First-principles data

Crystal  Symmetry  System  Method  Remark  Highest zone-center phonon frequency [cm⁻¹]  measured
AgLi2LaBi2  P-3m1  -  optB86b-vdW  without LO-TO splitting  330  -
YAuTe$_2$  P$\bar{3}$m1, #164  -  PET-OMat-S+D3(BJ) (machine-learned potential)  without LO-TO splitting  165  -
CuCNS  P63mc  -2.4% uniaxial strain along [1-100]  DFT (PBEsol)  without LO-TO splitting  2197  unstrained CuCNS (3-layer polytype, R3m): highest zone-centre phonon 2173 cm⁻¹ (powder, Raman)
Ta$_6$WMo  I4/mmm, #139  -  PET-OMAD-S (machine-learned potential)  without LO-TO splitting  209  -
AuAlGeSe$_4$  I$\bar{4}$, #82  -  DFT (PBEsol)  without LO-TO splitting  350  -
AuCuIn$_2$  P$\bar{6}$m2, #187  -  PET-OMat-S (machine-learned potential)  without LO-TO splitting  168  -
La$_3$CuPbS$_7$  P6$_3$, #173  -  DFT (PBEsol)  without LO-TO splitting  341  -
KGaSe$_2$  I$\bar{4}$2d, #122  -  PET-OMAD-S (machine-learned potential)  without LO-TO splitting  249  -
BaCaHf$_2$O$_6$  Pmm2, #25  -  SevenNet-l3i5 (machine-learned potential)  without LO-TO splitting  746  -
Tl4IrS4  C2/m  -  r2SCAN meta-GGA  without LO-TO splitting  335  -
GeSeTe  -  ultrathin sheet, isotropic in-plane strain of +1%  SOGGA  without LO-TO splitting  247  -
CuAu$_2$Sn$_4$  R$\bar{3}$m, #166  -  DFT (PBEsol)  without LO-TO splitting  202  -
NbV$_3$Co$_4$Si$_4$  Pm, #6  -  PET-OMat-S (machine-learned potential)  without LO-TO splitting  449  -
RbMg4As3  P4/mmm  -  PET-OMAD-S+D3(BJ) (machine-learned potential)  without LO-TO splitting  317  -
In$_4$AlN$_3$As$_2$  Cm, #8  -  PET-OMAD-S (machine-learned potential)  without LO-TO splitting  642  -
Mo$_3$IrN  Pm$\bar{3}$m, #221  -  r2SCAN meta-GGA  without LO-TO splitting  630  -
YAlSi$_2$  P$\bar{3}$m1, #164  -  DFT (PBEsol)  without LO-TO splitting  395  -
Ca3Ag3As2Sb  P-62m  -  MACE-MPA-0 (machine-learned potential)  without LO-TO splitting  211  -
Co$_3$Fe$_2$Pt  P3m1, #156  -  MACE-MPA-0 (machine-learned potential)  without LO-TO splitting  232  -
Ag2PdAl3  P3m1  -  MACE-MPA-0 (machine-learned potential)  without LO-TO splitting  287  -
Hf$_2$CdC  Cmcm, #63  -  PET-OMAD-S (machine-learned potential)  without LO-TO splitting  606  -
FeRu$_6$Sb  P4/mmm, #123  -  PET-OMat-S (machine-learned potential)  without LO-TO splitting  222  -
WRhNi$_2$  I4/mmm, #139  -  PET-OMat-S (machine-learned potential)  without LO-TO splitting  230  -
MgAlAsSe  R3m  -  r2SCAN meta-GGA  without LO-TO splitting  344  -
Fe$_3$PbTe$_2$  P6$_3$/mmc, #194  -  rVV10  without LO-TO splitting  247  -
Mn$_2$Ir$_4$GaAl  P4/mmm, #123  -  r2SCAN+rVV10  without LO-TO splitting  355  -
Cs2Se5  C2/m  -  DFT (PBEsol)  without LO-TO splitting  244  -
CIN  Pmmn, #59  -  rVV10  without LO-TO splitting  2142  CIN (R3m): highest zone-centre phonon 2172 cm⁻¹ (78 K, Raman)
La$_2$Ru$_2$GaSi  P4mm, #99  -  PET-OMat-S (machine-learned potential)  without LO-TO splitting  330  -
B$_4$NP$_2$As  P3m1, #156  -  DFT (PBEsol)  without LO-TO splitting  937  -
Ta$_5$CoSi$_2$  P$\bar{4}$m2, #115  -  HSE06 hybrid DFT  without LO-TO splitting  320  -
MgHgS2  P3m1  -  DFT (PBEsol)  without LO-TO splitting  329  -